DFT results

According to r²SCAN, rocksalt cadmium(II) oxide ((001)-plane biaxial strain: +1.6%, cell clamped out of plane) has an average DOS within approximately ±0.2 eV of the Fermi level of 0.073 states/eV per atom, a strain energy per atom of 6.182 meV atom⁻¹ and an average of the two in-plane principal stresses (tension taken as positive) of 4.782 GPa.
According to GGA-PBEsol, TaNb6WC4 (P3m1) ((0001) in-plane biaxial strain of -1%) has an atomic volume of 13.4 Å3/atom.
At the LDA level, MgCu5S5Se (P3m1) shows an average DOS within approximately ±0.4 eV of the Fermi level of 0.671 states/eV per atom.
At the r²SCAN level, Sr2Ni4Mg3Zn3 (P2/m) shows a calculated E_gap of 0.00 eV.
At the GGA-PBEsol level, Au4B (R-3m) ((0001)-plane biaxial strain: -2.4%, cell clamped out of plane) shows an average DOS within approximately ±0.2 eV of the Fermi level of 0.338 states/eV per atom, a strain energy per atom of 20.11 meV atom⁻¹ and an average of the two in-plane principal stresses (tension taken as positive) of -8.900 GPa.
According to HSE, LaNiBi2 (P4/nmm) (in the LaNiSb2 lattice) has an average DOS within approximately ±0.2 eV of the Fermi level of 0.500 states/eV per atom.
According to r2SCAN+rVV10, OsS2Br12 (C2/m) (at a pressure of 1 GPa) has a length of lattice vector a of 13.58 Å, a unit-cell parameter b of 11.04 Å, a lattice parameter c of 6.126 Å, a density of 4.637 g/cm^3, a mean nearest-neighbor separation of 2.342 Å and a shortest center-to-vertex distance in the S coordination polyhedron of 2.196 Å.
According to DD-RSH-CAM, C3H12TlN (R3m) (at a pressure of 3 GPa) has a calculated E_gap of 7.24 eV.
According to GGA-PBEsol, ZnHfO3 (R3c) (remark: doubtful) has a C33 of 258.6 GPa, an isotropic Poisson ratio (VRH) of 0.316 and a vL (polycrystal) of 5.884 km s⁻¹.
According to r2SCAN+rVV10, C10H10Br2N2Pd (C2/m) has a length of lattice vector a of 7.368 Å, a unit-cell parameter b of 14.62 Å, a lattice parameter c of 5.443 Å, a density of 2.408 g/cm^3, a mean nearest-neighbor separation of 1.252 Å and a β (conventional cell) of 92.97 °.
At the LDA level, PbSn2HgTe4 (Imma) (Imma ordering, 46% unlike pairs) (remark: doubtful: it includes the strain energy of another functional's geometry) shows an energy relative to the P2/m ordering of 0.020 meV atom⁻¹.
At the GGA-PBEsol level, ZrNi2As2 (I4/mmm) shows an atomic volume of 14.7 Å3/atom.
At the GGA-PBEsol level, full-Heusler MnCo2Si ((111) in-plane biaxial strain of -2%) shows a net magnetic moment μ of 1.25 μ_B/atom. As measured, unstrained MnCo2Si (Heusler L2_1, Fm-3m) has a saturation moment per atom of 1.25 μB (low temperature magnetometry).
According to vdW-DF-cx+SOC, Co2CuIn2 (I4/mmm) has a largest local magnetic moment (spin contribution) of 1.467 μ_B and a largest single-atom μ_orb (magnitude) of 0.087 μ_B.
According to r²SCAN, ScPt2Cd (P4/mmm) (at 5 GPa) has a length of lattice vector a of 3.390 Å, a lattice parameter c of 5.873 Å, a density of 13.47 g/cm^3, a mean nearest-neighbor separation of 2.806 Å, a shortest center-to-vertex distance in the Pt coordination polyhedron of 2.800 Å and a distance from Pt to its farthest first-shell neighbor of 2.976 Å.
At the GGA-PBEsol level, K2NiF4-type strontium orthostannate (I4/mmm) (at a pressure of 1.5 GPa) shows an average electron effective mass of 0.35 mₑ.